Calculated properties

ordered GeS0.4Se0.4Te0.2 (space group C2/m) / r2SCAN / cell volume per atom 23 Å³/atom
Ta2IrAl5 (space group C2/m), +3.6% uniaxial strain along [010] / HSE06 / cell volume per atom 16 Å³/atom
Al4N2AsSb (space group Pmm2) / HSE06 / formation energy from the elements -0.5 eV per atom
Yb2AgAuIn4 (space group Amm2), +1.5% uniaxial strain along [010] / MACE-MPA-0 (machine-learned potential) / cell volume per atom 24 Å³/atom
Ta8Co (space group I4/mmm), -3% biaxial strain in the (001) plane / PBEsol / cell volume per atom 16 Å³/atom
As4SO7 (space group P-1) / sX-LDA / calculated E_gap 3.7 eV
K2Au2TiTe4 (space group C222) / HSE06 / formation energy from the elements -0.7 eV per atom
Rb2LaReN4 (space group I-4), at 0.5 GPa / PBEsol / calculated E_gap 1.9 eV
ordered Cu2Cd0.5Hg0.5I4 (space group Amm2) / GFN1-xTB (tight binding) / directional harmonic mean hole mass ⟨1/mh*⟩⁻¹ 1.012 m_e / polycrystalline shear modulus in the Voigt-Reuss-Hill approximation 11.39 GPa / E_Hill 28.71 GPa / polycrystalline Poisson's ratio ν (Hill average) 0.261 / longitudinal wave speed cL in a polycrystal 2.495 km/s
ScHf2As (space group Cmcm) / MACE-MPA-0 (machine-learned potential) / formation energy from the elements -0.6 eV per atom
zincblende gallium antimonide (space group F-43m), -0.8% biaxial strain in the (001) plane / PET-OMAD-S (machine-learned potential) (remark: without LO-TO splitting) / highest Γ-point phonon frequency 218 cm⁻¹ [measured: GaSb (F-43m): highest zone-centre phonon = 226 cm⁻¹ (by Raman scattering, on a bulk sample)]
AgHSe (space group Cc) / WC / threshold energy for strong absorption (10 per micrometer) 1.945 eV / optical reflectivity at a wavelength of 589 nm 32.11 % / refractive index at 589 nm 3.475 / absorption index k at 589 nm 0.669 / refractive index at 193 nm 1.900 / absorption index k at 193 nm 1.512